Calculated properties

With MACE-MPA-0+D3(BJ) (machine-learned potential), we obtain for SnSrO3 (R-3c) a formation enthalpy of -2.51 eV per atom.

Calculations on a (010)-oriented surface of Ga2CoMg (P21/c) (film 7.1 angstroms in thickness) with TM yield a WF of 4.45 eV.

With HISS, we obtain for a film, in (11-20) orientation, of ZnAgHf (~9 Å thick, outermost Ag replaced by Mg) a WF of 4.41 eV.

Calculations on Ba4CuZn (P4/mmm) with HSE06 yield an electronic density of states near the Fermi level (within about 0.2 eV) of 0.961 states/eV per atom.

Calculations on SnSb2Te4 (R-3m) with r2SCAN+rVV10 yield a lattice parameter along the a axis of 4.332 Å and a unit cell dimension c of 42.10 Å. In experiments on SnSb2Te4 (R-3m), a = 4.298 Å (300 K, hexagonal setting, synchrotron powder XRD).

With r²SCAN, we obtain for a v_Zn^× center (site 1 of 3) in Zn6Ag6Sr (C2/m) (26-atom supercell, referenced to the pure elements) a formation energy of 0.83 eV.

With PBEsol, we obtain for a Se_Sb center (site 2 of 2) in Sc4AsSb3 (Cmmm) (1/12 substitution) a substitution energy of -1.69 eV.

Calculations on Mo substituting for W in VWCr2 (P4/mmm) (1 in 8) with r2SCAN+SOC yield an electronic density of states near the Fermi level (within about 0.4 eV) of 0.595 states/eV per atom.